DFT results

When Sn4Si3C (P3m1, #156) is calculated with MACE-MPA-0 (machine-learned potential), the cell volume per atom is 24.7 Å³ per atom. We ran PET-OMat-S (machine-learned potential) on BeCN2 (I-42d, #122) (at 6 GPa) and found that its cell volume per atom is 9.0 Å³ per atom. When AgAuSn2 (P4/mmm) is calculated with HSEsol, the cell volume per atom is 21.0 Å³ per atom. When Al4SbAsBi2 (I-4) is calculated with PBEsol, the cell volume per atom is 28.7 Å³ per atom. When In3SbSe2 (Immm) (at 0.5 GPa) is calculated with PET-OMat-S (machine-learned potential), the cell volume per atom is 26.8 Å³ per atom. We ran HSE06 on ZrHf2N (Cmmm, #65) (+1.2% uniaxial strain along [010]) and found that its cell volume per atom is 17.8 Å³ per atom. When Mn2CoIn (F-43m) is calculated with HSE06 (remark: not the ground state), the cell volume per atom is 17.0 Å³ per atom. When pyrite-type GeN2 (Pa-3) (+0.5% biaxial strain in the (001) plane) is calculated with r2SCAN-L, the cell volume per atom is 8.7 Å³ per atom. When ordered GaP0.5Sb0.5 (Pmc21, #26) is calculated with r2SCAN, the cell volume per atom is 24.2 Å³ per atom. When GaPSSe3 (P1, #1) (+0.5% biaxial strain in the (001) plane) is calculated with AM05, the cell volume per atom is 25.9 Å³ per atom. We ran HSE06 on FeAu2Sb (I4/mmm) (remark: not the ground state; doubtful) and found that its cell volume per atom is 18.6 Å³ per atom. We ran r2SCAN on MgCN2 (P63/mmc, #194) (-3.6% uniaxial strain along [1-100]) and found that its cell volume per atom is 10.6 Å³ per atom. We ran r2SCAN+SOC on Rh2LaSi2N (I4/mmm, #139) and found that its cell volume per atom is 15.8 Å³ per atom. We ran PBEsol on MgPtPd2 (P4/mmm) (-2% biaxial strain in the (001) plane) and found that its cell volume per atom is 14.7 Å³ per atom. When ordered AgSe0.25S0.75 (Pm, #6) is calculated with PET-OMat-S (machine-learned potential), the cell volume per atom is 20.8 Å³ per atom. When cubic AlN (F-43m, #216) is calculated with LDA, the cell volume per atom is 10.2 Å³ per atom. As measured, AlN (P63mc) has a volume of 10.43 Å³/atom (diffraction). We ran r2SCAN on Zn2MgSe3 (P3m1, #156) and found that its cell volume per atom is 23.9 Å³ per atom. We ran HSE06 on W8MoTa (P-1, #2) and found that its cell volume per atom is 16.0 Å³ per atom. When TlPt5 (Cmmm, #65) is calculated with PBEsol, the cell volume per atom is 16.0 Å³ per atom. We ran rigid-ion Morse (force field) on NiGeO3 (R-3, #148) and found that its cell volume per atom is 9.8 Å³ per atom. We ran LDA on NiRuBaGe2 (I-4m2, #119) and found that its cell volume per atom is 19.5 Å³ per atom. When Cu2ZnSnS4 (I-42m) is calculated with PBEsol, the cell volume per atom is 19.4 Å³ per atom. Experimentally, Cu2ZnSnS4 (I-4) has a volume of 20.02 Å³/atom (293 K, diffraction). When GaAlInSc2N5 (Cm, #8) is calculated with r2SCAN, the cell volume per atom is 10.7 Å³ per atom. We ran PBEsol on LaIrCoO6 (P312) and found that its cell volume per atom is 12.5 Å³ per atom. We ran HSE06 on HgZnCd4Se6 (Cm, #8) and found that its cell volume per atom is 28.0 Å³ per atom. When ordered PdIn0.5Al0.5 (Fm-3m, #225) is calculated with TPSS, the cell volume per atom is 16.0 Å³ per atom. We ran r2SCAN+SOC on ZrY2P3 (Fmmm, #69) and found that its cell volume per atom is 21.2 Å³ per atom. We ran PET-OMat-S (machine-learned potential) on half-Heusler HfPtGe (F-43m) (at 5 GPa) and found that its cell volume per atom is 19.0 Å³ per atom. When AlK3P2 (Ibam, #72) (+1.6% biaxial strain in the (001) plane) is calculated with PET-MAD-S 1.6 (machine-learned potential), the cell volume per atom is 29.7 Å³ per atom. When unstrained AlK3P2 (P-1) is measured, the volume is 29.67 Å³/atom (diffraction). We ran LDA on BiAgLi2Br6 (R3, #146) (+3% biaxial strain in the (0001) plane) and found that its cell volume per atom is 25.9 Å³ per atom. When ordered Sn0.5Si0.5As (I-42d, #122) is calculated with LDA, the cell volume per atom is 22.7 Å³ per atom. When GeSn4C (Cm, #8) is calculated with r2SCAN+SOC, the cell volume per atom is 25.7 Å³ per atom.